DFT-r2SCAN predicts that ThCoAl (C2/m) has a mass per unit volume of 9.01 g/cm^3, a cohesion energy of 5.18 eV per atom and a DOS at the Fermi level of 0.43 per eV per atom.

DD-RSH-CAM with spin-orbit coupling gives Mg₉Se₈I₂ (P3̄m1) a calculated DD-RSH-CAM E_g(min. direct) − E_g(fundamental) of 0.29 eV.

r2SCAN+rVV10 predicts that SbI₃ (Cc) has a calculated E_g of 1.7 eV. Experimentally, SbI3 (R-3) has a band gap of 2.3 eV.

DFT-r2SCAN predicts that La₂Os₃Al (R3̄m) has a volume of 19 Å³/atom.

AMSET without the carriers' screening of phonons (r2SCAN's bands fitted to HSE06's, with spin-orbit coupling) gives ScInSe2 (R-3m) (temperature: 600, bands: hse06, carriers: electrons, doping: 19) an n-type Seebeck coefficient S (10¹⁹ cm⁻³, 600 K, AMSET) of -433 μV K⁻¹.

r2SCAN+rVV10 predicts that NaPb₂NdS₄ (Cmmm) has a mass per unit volume of 5.82 g/cm^3 and an energy relative to the most stable decomposition products of 0 meV per atom.

DFT-r2SCAN predicts that Mg₃ZnO₄ (Pm3̄m) (remark: without LO-TO splitting) has a highest optical phonon frequency at Γ of 534 cm⁻¹.

DFT-r2SCAN predicts that BGO (Bi₄Ge₃O₁₂) has a volume of 15 Å³/atom. Experiment gives it a volume of 15.34 Å³/atom (diffraction).

DFT-r2SCAN gives LaY2Si (P-3m1) (remark: the magnetic order is undecided) a maximum magnetic moment on an individual atom of 0.18 μB, a magnetization of 0.03 T, a magnitude of the spin polarization at the Fermi level of 9 % and a FM stabilisation energy against the most favourable competing order of 2.8 meV per magnetic atom.

time-dependent LDA gives BP5 (Amm2) an energy of the dominant peak in the electron energy-loss spectrum from time-dependent DFT of 19.7 eV.

DFT-r2SCAN gives VRe₂ (P3̄m1) an RMS Fermi velocity v_F,rms of 6.54 10⁵ m/s.

DFT-HSE06 gives rutile MnF2 (P42/mnm) a total magnetic moment per atom of 0.0 μB per atom.

r2SCAN, from the Fermi surface predicts that MnGaH3 (Pm-3m) has a directionally averaged Drude plasma energy of 6.01 eV.

DFT-r2SCAN gives ZrSiH (Cmcm) a total magnetic moment per atom of 0.0 μB per atom.

HSE06+D3 gives SnSe₂ (R3̄m) a calculated E_g of 0.8 eV. Experimentally, SnSe2 (P-3m1) has a band gap of 1.03 eV.

r2SCAN+rVV10 with independent particles and HSE06's gap, at 589 nm predicts that Hf(CN₂)₂ (C2/c) (gap: HSE06, wavelength: 589, thickness: 500) has a refractive index at 589 nm (for photon energies below the direct gap) of 2.14 and an optical birefringence at λ = 589 nm (provided ħω is below the direct bandgap) of 0.922.